- BaAg2Se2 (P-3m1): PBEsol (remark: without LO-TO splitting) maximum zone-center phonon frequency (no LO-TO splitting) 163 cm⁻¹
- Fe2Pd3Ni (C2/m): PET-OMat-S (machine-learned potential) (remark: without LO-TO splitting) maximum zone-center phonon frequency (no LO-TO splitting) 251 cm⁻¹
- dilithium peroxide (P42/mnm): r2SCAN (remark: without LO-TO splitting) maximum zone-center phonon frequency (no LO-TO splitting) 876 cm⁻¹; vs observed: LiO (P63/mmc): highest zone-centre phonon 788 cm⁻¹ (powder, Raman)
- Cu2CdZrS2Se2 (Fmm2): SevenNet-0 (machine-learned potential) (remark: without LO-TO splitting) maximum zone-center phonon frequency (no LO-TO splitting) 332 cm⁻¹
- lead diselenide (Pa-3): PBEsol (remark: without LO-TO splitting) maximum zone-center phonon frequency (no LO-TO splitting) 264 cm⁻¹
- Co2FeAl (Fm-3m), uniaxial [001] strain of -3.6%, laterally clamped: PBEsol (remark: without LO-TO splitting) maximum zone-center phonon frequency (no LO-TO splitting) 388 cm⁻¹
- ordered ZnSe0.4Te0.6 (I-4m2): PBEsol (remark: without LO-TO splitting) maximum zone-center phonon frequency (no LO-TO splitting) 215 cm⁻¹
- BaTlO6I (P312): HSE06 (remark: without LO-TO splitting) maximum zone-center phonon frequency (no LO-TO splitting) 716 cm⁻¹
- InAl3P3Bi (P3m1), at 3 gigapascals: r2SCAN (remark: without LO-TO splitting) maximum zone-center phonon frequency (no LO-TO splitting) 455 cm⁻¹
- LiBiW2O8 (I-4): r2SCAN (remark: without LO-TO splitting) maximum zone-center phonon frequency (no LO-TO splitting) 917 cm⁻¹
- InGaAl2P2Sb2 (P2), (001) plane strained biaxially by +2.4%, remaining dimensions unchanged: PBEsol (remark: without LO-TO splitting) maximum zone-center phonon frequency (no LO-TO splitting) 351 cm⁻¹
- Ca2IrCuC (P4/mmm): HSE06 (remark: without LO-TO splitting) maximum zone-center phonon frequency (no LO-TO splitting) 808 cm⁻¹
- InAl3AsSb3 (Amm2): r2SCAN (remark: without LO-TO splitting) maximum zone-center phonon frequency (no LO-TO splitting) 343 cm⁻¹
- niobium indium carbide (R3m): PET-OMat-S (machine-learned potential) (remark: without LO-TO splitting) maximum zone-center phonon frequency (no LO-TO splitting) 620 cm⁻¹
- CaRh2GaSi (I4mm): PBEsol (remark: without LO-TO splitting) maximum zone-center phonon frequency (no LO-TO splitting) 377 cm⁻¹
- monoclinic AgCNS, at 12 gigapascals: PBEsol (remark: without LO-TO splitting) maximum zone-center phonon frequency (no LO-TO splitting) 2172 cm⁻¹; vs observed: AgCNS (C2/c) at ambient pressure: highest zone-centre phonon 2150 cm⁻¹ (powder, Raman)
- Sr2MnO3 (Immm): PET-OMat-S (machine-learned potential) (remark: without LO-TO splitting) maximum zone-center phonon frequency (no LO-TO splitting) 538 cm⁻¹
- FePd2Rh (I-4m2), at 4 GPa: PBEsol (remark: without LO-TO splitting) maximum zone-center phonon frequency (no LO-TO splitting) 242 cm⁻¹
- SrHfAu2Ga2 (P-6m2): PET-OMat-S (machine-learned potential) (remark: without LO-TO splitting) maximum zone-center phonon frequency (no LO-TO splitting) 196 cm⁻¹
- CdHgSeTe (P3m1): PET-OMat-S (machine-learned potential) (remark: without LO-TO splitting) maximum zone-center phonon frequency (no LO-TO splitting) 168 cm⁻¹
- corundum-type diindium trioxide (R-3c), (11-20) plane strained biaxially by +1.5%, remaining dimensions unchanged: PBEsol (remark: without LO-TO splitting) maximum zone-center phonon frequency (no LO-TO splitting) 561 cm⁻¹; vs observed: In2O3 (R-3c): highest zone-centre phonon 590 cm⁻¹ (the highest Raman-active mode, of Eg symmetry, at room temperature, by Raman scattering, on a powder)
- tetrataenite (NiFe), uniaxial strain ε = -1.5% along [100]: MACE-MPA-0 (machine-learned potential) (remark: without LO-TO splitting) maximum zone-center phonon frequency (no LO-TO splitting) 255 cm⁻¹
- Al2BP3 (I-4m2): PBEsol (remark: without LO-TO splitting) maximum zone-center phonon frequency (no LO-TO splitting) 639 cm⁻¹
- ordered HgS0.6Te0.4 (R3m): PET-OMAD-S (machine-learned potential) (remark: without LO-TO splitting) maximum zone-center phonon frequency (no LO-TO splitting) 273 cm⁻¹
- W3Si4 (I4/mmm): PBEsol (remark: without LO-TO splitting) maximum zone-center phonon frequency (no LO-TO splitting) 440 cm⁻¹
- CaGeN (P4/nmm), uniaxial [001] strain of +3%, laterally clamped: PBEsol (remark: without LO-TO splitting) maximum zone-center phonon frequency (no LO-TO splitting) 682 cm⁻¹
- VMnGa (I4mm), +1.5% uniaxial strain along [001], other dimensions held: PBEsol (remark: without LO-TO splitting) maximum zone-center phonon frequency (no LO-TO splitting) 343 cm⁻¹
- Y2CN2O2 (P-3m1), +3% (0001) biaxial strain: r2SCAN (remark: without LO-TO splitting) maximum zone-center phonon frequency (no LO-TO splitting) 2142 cm⁻¹
- Ta2PtAl3 (P3m1): SevenNet-0 (machine-learned potential) (remark: doubtful: it relaxed to a cell whose proportions differ from the given one's by over 8%; without LO-TO splitting) maximum zone-center phonon frequency (no LO-TO splitting) 380 cm⁻¹
- ordered Sn0.125Ge0.125Si0.75 (P-42m), (001) plane strained biaxially by +2.4%, remaining dimensions unchanged: PET-OMAD-S (machine-learned potential) (remark: without LO-TO splitting) maximum zone-center phonon frequency (no LO-TO splitting) 439 cm⁻¹
- TaVAl2 (P4/mmm): HSE06 (remark: without LO-TO splitting) maximum zone-center phonon frequency (no LO-TO splitting) 331 cm⁻¹
- TlGaAl3As5 (Imm2): GFN1-xTB (tight binding) (remark: without LO-TO splitting) maximum zone-center phonon frequency (no LO-TO splitting) 339 cm⁻¹